Calculated properties

DFT-HSE06 run on Ga3 P1 Te3 [Cc] finished: calculated smallest valence-to-conduction band separation at the same k-point = 1.38 eV
DFT-HSE06 run on Bi1 Co1 O9 Sr2 Ti2 [P3̄m1] finished: calculated smallest valence-to-conduction band separation at the same k-point = 3.65 eV, calculated electronic band gap E_g with SOC included = 3.08 eV
DFT-HSE06 run on LS2 (Li₂Si₂O₅) [Imm2] finished: calculated smallest valence-to-conduction band separation at the same k-point = 6.42 eV
DFT-r2SCAN run on Al1 Cd2 Cs1 Te4 [P3₁21] finished: calculated smallest valence-to-conduction band separation at the same k-point = 1.37 eV
r2SCANh run on Ge3 Hf1 O9 Rb2 [P6₃/m] finished: calculated smallest valence-to-conduction band separation at the same k-point = 5.53 eV, mass per unit volume = 4.98 g/cc
DFT-HSE06 run on Cs2AlOHF5 [P21/c] finished: calculated smallest valence-to-conduction band separation at the same k-point = 6.35 eV
DFT-HSE06 run on Na2LiTaNb2O6 [R3m] finished: calculated smallest valence-to-conduction band separation at the same k-point = 0.21 eV
DFT-HSE06 run on LiScO2 [Pnma] finished: calculated smallest valence-to-conduction band separation at the same k-point = 5.90 eV
DFT-HSE06 run on Ge1 Si2 Sn1 [Pna2₁] finished: calculated smallest valence-to-conduction band separation at the same k-point = 0.91 eV
DFT-HSE06 run on Be1 O3 Th1 [Pm3̄m] finished: calculated smallest valence-to-conduction band separation at the same k-point = 4.04 eV, calculated electronic band gap E_g with SOC included = 3.87 eV, mass per unit volume = 10.08 g/cc, ΔE vs. competing phases = 406 meV per atom
DFT-HSE06 run on C1 Cd2 F2 N2 [P3̄m1] finished: calculated smallest valence-to-conduction band separation at the same k-point = 3.36 eV, mass per unit volume = 5.35 g/cc, ΔE vs. competing phases = 69 meV per atom
r2SCAN+rVV10 run on Ca3Sb2 [P213] finished: calculated smallest valence-to-conduction band separation at the same k-point = 1.81 eV
DFT-HSE06 run on Ba1 Ga2 N2 Na2 O2 [P4₂/m] finished: calculated smallest valence-to-conduction band separation at the same k-point = 2.83 eV
DFT-r2SCAN run on c-boron nitride finished: calculated smallest valence-to-conduction band separation at the same k-point = 9.58 eV [lab value: BN (hexagonal (h-BN), P63/mmc): smallest direct gap 6.45 eV (film, doped, 300 K, photocurrent excitation spectroscopy)]
DFT-HSE06 run on MgCd2ZnSb4 [Pc] finished: calculated smallest valence-to-conduction band separation at the same k-point = 0.73 eV
DFT-HSE06 run on Mg2 O8 W3 [P2₁3] finished: calculated smallest valence-to-conduction band separation at the same k-point = 2.45 eV, calculated electronic band gap E_g with SOC included = 2.34 eV
DFT-HSE06 run on LiAgTe6 [P1] finished: calculated smallest valence-to-conduction band separation at the same k-point = 0.57 eV
DFT-HSE06 run on BaTaVO6 [Pmc21] finished: calculated smallest valence-to-conduction band separation at the same k-point = 3.25 eV, calculated electronic band gap E_g with SOC included = 2.72 eV
DFT-HSE06 run on La1 N4 P1 Zn2 [I4̄2m] finished: calculated smallest valence-to-conduction band separation at the same k-point = 3.75 eV
DFT-r2SCAN run on antimony(III) bromide (SbBr₃) [R3̄c] finished: calculated smallest valence-to-conduction band separation at the same k-point = 1.14 eV
DFT-HSE06 run on spinel Sn₂GeN₄ finished: calculated smallest valence-to-conduction band separation at the same k-point = 1.95 eV
DFT-HSE06 run on O4 Pt1 Sn1 [P2/m] finished: calculated smallest valence-to-conduction band separation at the same k-point = 2.59 eV
DFT-HSE06 run on lizardite-1T (Mg₃Si₂O₅(OH)₄) finished: calculated smallest valence-to-conduction band separation at the same k-point = 6.28 eV
DFT-HSE06 run on HgMo3S6 [P6322] finished: calculated smallest valence-to-conduction band separation at the same k-point = 1.26 eV
r2SCANh run on Mn1 O12 W6 [R3̄] finished: calculated smallest valence-to-conduction band separation at the same k-point = 1.98 eV, calculated electronic band gap E_g with SOC included = 1.89 eV, mass per unit volume = 9.77 g/cc
DFT-HSE06 run on cadmium aluminum sulfide (CdAl₂S₄) [Cmcm] finished: calculated smallest valence-to-conduction band separation at the same k-point = 3.55 eV [lab value: CdAl2S4 (tetragonal, I-4): band gap 4.2 eV (approximate)]
DFT-HSE06 run on C1 Cr2 Mo1 N2 [P6₃/mmc] finished: calculated smallest valence-to-conduction band separation at the same k-point = 0.43 eV
r2SCAN+U run on Mg3 O4 V1 [Pm3̄m] finished: calculated smallest valence-to-conduction band separation at the same k-point = 2.67 eV
DFT-HSE06 run on Ag1 As1 Sr1 [P6₃/mmc] finished: calculated smallest valence-to-conduction band separation at the same k-point = 0.38 eV
DFT-HSE06 run on Cl4 Cs1 Ga2 Li1 S2 [P3₁] finished: calculated smallest valence-to-conduction band separation at the same k-point = 4.43 eV, calculated electronic band gap E_g with SOC included = 4.43 eV, mass per unit volume = 2.86 g/cc, ΔE vs. competing phases = 26 meV per atom
r2SCAN+U run on nickel(II) chlorate (Ni(ClO₃)₂) [Pa3̄] finished: calculated smallest valence-to-conduction band separation at the same k-point = 4.01 eV
DFT-HSE06 run on CsMgH3 [R-3m] finished: calculated smallest valence-to-conduction band separation at the same k-point = 4.26 eV